Calculated properties

Within GGA-PBEsol, Sc₂MnAuC (P4/mmm, #123) (remark: not the ground state; doubtful: the cells may be in different spin or electronic states, so their differences needn't come from the stated change) is found to have a mean atomic volume of 15 A^3/atom.

Nb₂Te (P4/nmm, #129) was studied in r2SCAN+D3(BJ), where its mean atomic volume equals 21 A^3/atom.

rocksalt scandium arsenide was studied in r2SCAN-L, where its mean atomic volume equals 20 A^3/atom. Measurements on ScAs (Fm-3m) find a volume of 20.39 Å³/atom (diffraction).

Sr₂PCl (R3̄m, #166) was studied in GGA-PBEsol, where its mean atomic volume equals 29 A^3/atom.

Within PET-MAD-S 1.6 (machine-learned potential), LaNbS₄ (P2/c, #13) is found to have a mean atomic volume of 24 A^3/atom.

Within GGA-PBEsol, tetragonal rutile tin dioxide (+1.2% biaxial strain in the (110) plane) is found to have a mean atomic volume of 12 A^3/atom. In experiments on unstrained SnO2 (P42/mnm), the volume is 11.91 Å³/atom (diffraction).

Within optPBE-vdW, WTiRuNi (Pmmm, #47) is found to have a mean atomic volume of 14 A^3/atom.

Within HSE, TiZr₂Zn₃ (P4/mmm, #123) is found to have a mean atomic volume of 17 A^3/atom.

Within r²SCAN, CaFeO2 (P4/mmm) is found to have a mean atomic volume of 12 A^3/atom. Measurements on it find a volume of 12.69 Å³/atom (diffraction).

Hf₂InN (P6₃/mmc, #194) was studied in GGA-PBEsol, where its mean atomic volume equals 16 A^3/atom.

Within r2SCAN+D3(BJ), MoW₂N₆ (C222, #21) (at 1.5 GPa) is found to have a mean atomic volume of 20 A^3/atom.

La4Se3SCl4 (Pm) (+2.4% biaxial strain in the (001) plane) was studied in GGA-PBEsol, where its mean atomic volume equals 25 A^3/atom.

Within SevenNet-l3i5 (machine-learned potential), Si₃Ge₃N₈ (R3̄m, #166) is found to have a mean atomic volume of 9 A^3/atom.

HfTaN (Cmmm, #65) was studied in PET-OMAD-S (machine-learned potential), where its mean atomic volume equals 14 A^3/atom.

Within r²SCAN, SnSiGe₂ (Pmm2, #25) (-2.4% uniaxial strain along [100]) is found to have a mean atomic volume of 25 A^3/atom.

Within r²SCAN, HgMg₄S₂Te₃ (R3m, #160) is found to have a mean atomic volume of 29 A^3/atom.

SrAl2 (I41/amd) was studied in GGA-PBEsol, where its mean atomic volume equals 27 A^3/atom.

Within GGA-PBEsol, Pb₄Cd₂Se₃Te₃ (Cm, #8) is found to have a mean atomic volume of 29 A^3/atom.

RaBaSe₂ (R3̄m, #166) was studied in PET-MAD-S 1.6 (machine-learned potential), where its mean atomic volume equals 38 A^3/atom.

Within PET-OMat-S+D3(BJ) (machine-learned potential), Ga4AlAs2N3 (P1) is found to have a mean atomic volume of 15 A^3/atom.

RbAlBiH (P3m1, #156) was studied in GGA-PBEsol, where its mean atomic volume equals 27 A^3/atom.

Within HSE, TaTi₂SiC₄ (P3m1, #156) (at 4.5 GPa) is found to have a mean atomic volume of 12 A^3/atom.

Within GFN1-xTB (tight binding), GeSi₃ (P6̄m2, #187) is found to have a mean atomic volume of 23 A^3/atom.

Zn₂Ge (Fm3̄m, #225) was studied in PET-OMAD-S (machine-learned potential), where its mean atomic volume equals 18 A^3/atom.